| Formula | Symmetry | Method | Remark | Result | experimental value |
|---|---|---|---|---|---|
| ZrSe3 | P21/m | HSE06+D3 | - | cell volume per atom 22 Å3/atom | volume = 23.89 Å³/atom (diffraction) |
| α-GeSe | Pnma, #62 | r2SCANh | of the electrons alone, at long wavelengths | refractive index (RI) 3.23; optical birefringence 0.336 | refractive index = 4.25 (at 589 nm) |
| half-Heusler HfNiSn | F-43m | LDA | - | aggregate shear modulus 88.5 GPa; isotropic Young's modulus 222 GPa; isotropic transverse contraction ratio 0.254; C11 281 GPa; C12 84.9 GPa; C13 84.9 GPa | shear modulus = 65.9 GPa (half-Heusler, isotropic polycrystal, printed as c44, RUS), Young's modulus = 161.1 GPa (half-Heusler, polycrystal, hot-pressed, RUS), Poisson's ratio = 0.223 (half-Heusler, polycrystal, RUS) |
| NbFeSb | F-43m | PBEsol | - | C33 341 GPa; C44 71.2 GPa; C66 71.2 GPa | - |